GFN1-xTB (tight binding) gives SnSi4C5 in R3m (+0.8% uniaxial strain along [0001]) a volume of 11.7 Å³ per atom.

revPBE+D3 gives a nanosheet of BN a calculated smallest direct gap of 4.698 eV.

PBE gives tetragonal NbP in I4₁md (uniaxially strained by -1.5% along [001]) a mean transverse strain of 0.427 %.

MEAM (force field) predicts that orthorhombic MnFe₂Ni₃ in Pmmm (biaxial ε∥ = +0.75%, (100) plane) has a volume of 11.7 Å³ per atom.

bond-order (force field) gives wurtzite CdSe (biaxial ε∥ = -1.6%, (11-20) plane) a volume of 27.2 Å³ per atom. Measurements on unstrained CdSe (P63mc) find a volume of 28.05 Å³/atom (diffraction).

PBE+D3(BJ) gives rhombohedral BiSb₃SeTe₅ in R3m (uniaxially strained by -1.5% along [001]) a volume of 30.8 Å³ per atom.

SevenNet-0 (machine-learned potential) predicts that orthorhombic MgHfO₃ in Cmce has an energy of formation of -3.17 eV per atom.

PBE+D3 predicts that a nanosheet of Cd₂PCl (in-plane uniaxial ε = +2.4%, ⊥ shortest lattice translation, other dimensions kept constant) (remark: doubtful) has an ionization potential of 4.52 eV.

rSCAN gives O3-NaScO₂ in R-3m (biaxial ε∥ = +1.5%, (0001) plane) a volume of 11.9 Å³ per atom. Measurements on unstrained NaScO2 (R-3m) find a volume of 11.77 Å³/atom (diffraction).

r2SCAN predicts that hexagonal diamond Si (uniaxially strained by +1.6% along [0001]) has a hole mass (harmonic mean over directions) of 0.263 m_e, an energy relative to the unstrained cell of 3.426 meV/atom and a uniaxial stress, positive in tension of 3.394 GPa. When unstrained Si (diamond, Fd-3m) is measured, the hole mass is 0.5 m_e (298 K).

PBEsol predicts that B11 TiAg in P4/nmm (at 6 GPa) has a lattice constant a of 2.828 Å, a lattice constant c of 7.929 Å, a density of 8.155 g/cm³, a mean distance to the nearest neighbour of 2.781 Å, a shortest distance from Ti to its first shell of neighbours of 2.734 Å and a longest distance from Ti to its first shell of neighbours of 2.849 Å. In experiments on TiAg (P4/nmm) at ambient pressure, a = 2.903 Å.

r2SCAN gives trigonal BaGa₂H₂ in P-3m1 (uniaxially strained by +1.5% along [0001]) a mean transverse strain of -0.210 %.

PBE0@PBE predicts that rhombohedral MgHgS₂ in R3m has a calculated smallest direct gap of 2.339 eV.

PBEsol predicts that In2PAs in P-4m2 (+0.75% biaxial strain in the (001) plane) has a volume of 26.8 Å³ per atom.

PBEsol predicts that tetragonal Li₅Cl₄Br in I4/mmm has an elastic constant C13 of 19.82 GPa, an elastic constant C33 of 59.98 GPa and an elastic constant C44 of 23.75 GPa.

EAM (force field) gives trigonal Ti₂TaCu₃ in P3m1 (at 5 GPa) a volume of 14.5 Å³ per atom.